DFT results

Na₆S₅O (P31m), +3.6% (0001) biaxial strain by PET-OMAD-S (machine-learned potential) → mean atomic volume 22.0 A^3/atom
AuSe₂NbO₇ (Cmcm) by LDA+U → calculated lowest direct bandgap 0.396 eV
ordered Mg₀.₅Zn₀.₅O (R3m) by LDA → mean atomic volume 11.4 A^3/atom
hexagonal diamond elemental silicon (P6₃/mmc), ε_[1-100] = -1.2%, uniaxial by SCC-DFTB (tight binding) → lowest optical-branch frequency at the BZ center (negative for an imaginary mode) 124.4 cm^-1
Co₆YCeB₄ (P6/mmm), -3% (0001) biaxial strain by PET-OMat-S (machine-learned potential) → mean atomic volume 10.6 A^3/atom
AlSiGeNbO₈ (I-4m2) by SevenNet-l3i5 (machine-learned potential) (remark: without LO-TO splitting) → highest optical phonon frequency at Γ 960 cm^-1
Ge₂Sb₂S₅ (Cm) by r2SCAN → formation energy per atom -0.20 eV per atom
NiLiTlF₄ (I4mm) by PET-OMat-S (machine-learned potential) → mean atomic volume 16.4 A^3/atom
InBCO, 2D sheet by PW91 → calculated lowest direct bandgap 0.726 eV
AlGaInN₃ (P3m1) by PBEsol (remark: without LO-TO splitting) → highest optical phonon frequency at Γ 757 cm^-1
Sn₂CdSr (Amm2) by PBE → formation energy per atom -0.26 eV per atom
Al₃P₂As (P3m1), +1% strain along the [0001] axis, no transverse cell relaxation by PBEsol → strain energy E_s 1.028 meV/atom, uniaxial tensile stress (negative in compression) 1.613 GPa
Al₂CoRu (P4/mmm) by PBE → formation energy per atom -0.62 eV per atom
Zr₃S₅Se, 2D sheet by PBEsol (remark: doubtful) → unit-cell edge length b 18.96 angstrom
PbSi₃Ge₄ (Pmm2) by PET-OMAD-S (machine-learned potential) → formation energy per atom 0.12 eV per atom
HfGaN₂F (P-6m2) by LDA (remark: doubtful: it includes the strain energy of another functional's geometry) → formation energy per atom -1.41 eV per atom
wurtzite GaN (P63mc), -3% biaxial strain in the (11-20) plane by PBE → mean atomic volume 11.3 A^3/atom; vs experiment: unstrained GaN (P63mc): volume 11.52 Å³/atom (diffraction)
HfPd2Te4Se2 (P3m1), -0.8% biaxial strain in the (0001) plane by PBE+D3(BJ) → mean atomic volume 23.7 A^3/atom
brizziite (sodium metaantimonate) by r2SCAN (remark: doubtful) → m_h* (harmonic average over directions) 4.285 mₑ
Ti₂BiScO₆ (R3) by PBEsol → formation energy per atom -2.66 eV per atom
FePtCo6 (P4/mmm), +3.6% shear strain between [001] and [100] by PBEsol → average distance from each atom to its closest neighbor 2.439 angstrom, shortest center-to-vertex distance in the Co coordination polyhedron 2.411 angstrom, longest Co bond length in the first coordination shell 2.597 angstrom
ordered AlP₀.₂₅As₀.₇₅ (R3m) by r2SCAN → formation energy per atom -0.66 eV per atom
CuAgLa₂Ge₄ (P-4m2) by PBE → mean atomic volume 22.7 A^3/atom
SrSe (Fm-3m), on the lattice of SrTe by GW (G₀W₀@PBE) → calculated lowest direct bandgap 3.335 eV; vs experiment: unstrained SrSe (phase not stated): smallest direct gap 4.47 eV (2 K, at X)